| compound | symmetry | case | theory | atomic volume [Å³ per atom] | experiment |
|---|---|---|---|---|---|
| GeSSe | Cc | -2% strain applied along the [001] axis | PET-OMAD-S (machine-learned potential) | 25.0 | - |
| InB2Sb3 | P-6m2 | - | PBE+D3(BJ) | 22.7 | - |
| PbSb | P4/mmm | - | PET-OMat-S (machine-learned potential) | 32.1 | - |
| NbReSSe3 | P3m1 | - | LDA | 19.3 | - |
| LiMg2Pd | Fm-3m | - | r²SCAN | 16.6 | - |
| LaLuAl2O6 | I-42m | -2% strain applied along the [110] axis | MACE-MPA-0 (machine-learned potential) | 10.5 | - |
| NiAlF5 | Immm | - | MACE-MPA-0 (machine-learned potential) | 11.7 | - |
| Hg | P6/mmm | +0.8% uniaxial strain along [0001] | PET-MAD-S 1.6 (machine-learned potential) | 27.3 | unstrained Hg (P21/c): volume = 45.13 Å³/atom (diffraction) |